Calculated properties

DFT-r2SCAN gives ZnCu2GeS3Te (space group P1, triclinic) (P1 atomic arrangement with 42% mixed pairs) an average volume per atom of 20.5 Å^3/atom.

r2SCAN+rVV10 predicts that MoSnSe4 (space group Cm, monoclinic) (at a pressure of 8 GPa) has an average volume per atom of 20.5 Å^3/atom.

DFT-PBEsol gives MoRh8 (space group I4/mmm) (-2% biaxial strain in the (001) plane) an average volume per atom of 13.5 Å^3/atom.

r2SCAN+rVV10 predicts that MgSn2I6 (space group C2/m) has an average volume per atom of 39.0 Å^3/atom.

SevenNet-l3i5 (machine-learned potential) gives AgCaAs (space group P-6m2, hexagonal) an average volume per atom of 23.7 Å^3/atom. Experimentally, AgCaAs (P-62m) has a volume of 21.32 Å³/atom (diffraction).

r2SCAN+rVV10 predicts that CdHg3Zn4Se8 (space group P3m1) has an average volume per atom of 25.5 Å^3/atom.

PET-OMat-S (machine-learned potential) gives Sn4Cu2VZr (space group P4mm, tetragonal) an average volume per atom of 19.3 Å^3/atom.

PET-OMat-S (machine-learned potential) predicts that Te2SeSO8 (space group Cm, monoclinic) (+0.5% [010] uniaxial strain) has an average volume per atom of 16.4 Å^3/atom.